[HSE] GaAlN2 (P3m1): calculated band gap E_g = 4.2 eV
[AMSET without the carriers' screening of phonons (r²SCAN's bands fitted to HSE06's, with spin-orbit coupling)] MgCd₂Se₃ (Cmc2₁), temperature: 600, bands: hse06, carriers: electrons, doping: 19: μ_n at 600 K from AMSET = 90 cm2/V·s, electron mobility μ_e at 600 K along the second-highest-mobility axis (AMSET) = 92 cm2/V·s, fraction of electron scattering due to polar phonons in the pure crystal at 600 K = 96 %, 1/τ_POP (electrons, pure crystal, 600 K) = 107.7 per ps, AMSET-calculated mobility at 600 K for an electron concentration of 10¹⁹ cm⁻³ = 71 cm2/V·s, electrical conductivity σ calculated with AMSET for 10¹⁹ cm⁻³ electron doping at 600 K = 113 S/cm
[r²SCAN] InB3O6 (C2): magnetic moment per atom = 0.0 μB/atom
[HSE06+TS (on r²SCAN+D4's structures)] BiS₂ (C2/m), scheme: MBD-FI, parts: layers: interlayer binding energy at the HSE06+TS level = 24.1 meV/Å^2
[r²SCAN] Zr₂NbC₂ (C2/m): bulk modulus = 183 GPa
[r²SCAN+U] CaMn₄O₈ (P2₁/c): rigidity modulus = 70 GPa, modulus of elasticity = 177 GPa
[r²SCAN] MgTi4N5 (I4/m): calculated density = 5.00 g/cm3, formation energy ΔE_cp relative to the most competing phases = -2 meV/atom, cohesive energy E_c = 6.25 eV/atom, DOS at E_F = 0.26 per eV per atom
[r²SCAN] CsNaHfTe₃ (C2/c): calculated density = 5.03 g/cm3, formation energy ΔE_cp relative to the most competing phases = 24 meV/atom, cohesive energy E_c = 3.65 eV/atom
[r²SCAN] CaHfBr₆ (P-31m): E_f = -1.8 eV/atom
[GGA-PBEsol] zinc-blende MnN: bulk modulus = 296 GPa; vs experiment: MnN (I4/mmm): bulk modulus = 173 GPa (powder, X-ray diffraction in a diamond anvil cell)
[r²SCANh] LiTa₃O₈ (C2/c): calculated smallest direct gap = 4.88 eV, calculated density = 8.24 g/cm3, formation energy ΔE_cp relative to the most competing phases = -10 meV/atom
[r²SCAN] Ag₂Mo₃Te₃O₁₆(1 0 0) (C2): surface energy σ = 0.2 J/m²
[r²SCAN] Cu₂BeGeTe₄ (I-4): calculated band gap E_g = 0.2 eV
[G0W0 with spin-orbit coupling] orthorhombic perovskite BiInO₃ (Pna2₁): calculated band gap E_g = 4.0 eV
[HSE] SrSn₂O₃ (P2₁/c): calculated smallest direct gap = 2.71 eV
[phonons alone in PBEsol, with the spins held in order, at 300 K] Fe₁₄CoGa (Cmmm): phonon-limited electron MFP at room temperature = 8.1 nm, intrinsic (phonon-limited) resistivity ρ at room temperature = 17.98 μΩ cm
[derived from AMSET without the carriers' screening of phonons (r²SCAN's bands fitted to HSE06's, with spin-orbit coupling), and from the phonons' Boltzmann equation (r²SCAN+rVV10)] TlLaSe2 (R-3m): maximum n-type thermoelectric figure of merit at 600 K (κ_L scaled from 300 K) = 0.58
[r²SCAN+rVV10] SiTeS (P2₁/c): bulk modulus = 14 GPa
[r²SCAN] Nb4Ru (C2/m): magnetic moment per atom = 0.0 μB/atom
[r²SCAN+rVV10] Bi₃InS₆ (R3m): cutoff MFP giving half of the total lattice thermal conductivity at room temperature by the BTE with the r2SCAN meta-GGA = 17.9 nm, isotope-pure κ_ph at room temperature, averaged over directions (BTE, r2SCAN) = 1.38 W m-1 K-1, four-phonon scattering rate of heat-carrying phonons normalized to their total rate at room temperature (Boltzmann equation, r2SCAN functional) = 18.2 %, maximum directional lattice thermal conductivity at room temperature from the Boltzmann transport equation with r2SCAN = 1.80 W m-1 K-1
[Boltzmann equation in r²SCAN] wadeite-type Rb₂TiSi₃O₉: fraction of the phonon thermal conductivity carried by interband tunneling at room temperature (r2SCAN BTE) = 21.12 %, κ_L anisotropy (max/min) at room temperature from the r²SCAN phonon BTE = 1.41, κ_lat along the lowest-conductivity axis (T = 300 K, r²SCAN) = 2.37 W m-1 K-1, mean relative phonon linewidth at room temperature (BTE, r2SCAN) = 2.36 %, direction-averaged lattice contribution to the thermal conductivity at room temperature from Boltzmann transport theory at the r2SCAN level = 2.69 W m-1 K-1
[r²SCAN's bands fitted to HSE06's (with spin-orbit coupling)] ordered Cd₀.₂Zn₀.₈Se (I-4), temperature: 900, bands: hse06, carriers: electrons, doping: 19: electronic band gap used (HSE06 hybrid functional, spin-orbit effects included) = 2.10 eV
[r²SCAN] ordered W₀.₈₇₅Mo₀.₁₂₅ (Im-3m): intermediate-to-maximum principal plasma frequency ratio = 1, flat-surface solar absorptance = 38 %, visible light transmittance of a film 200 nm thick = 0.00 %, plasmonic figure of merit −ε′/ε″ at 555 nm = 0.00, optical reflectivity at a wavelength of 555 nm = 56 %, difference in reflectivity between polarization directions at a wavelength of 555 nm = 0 points
[GGA-PBEsol] Ca3Pt4Cd8 (Fm-3m): calculated density = 9.87 g/cm3, formation energy ΔE_cp relative to the most competing phases = -4 meV/atom, DOS at E_F = 0.46 per eV per atom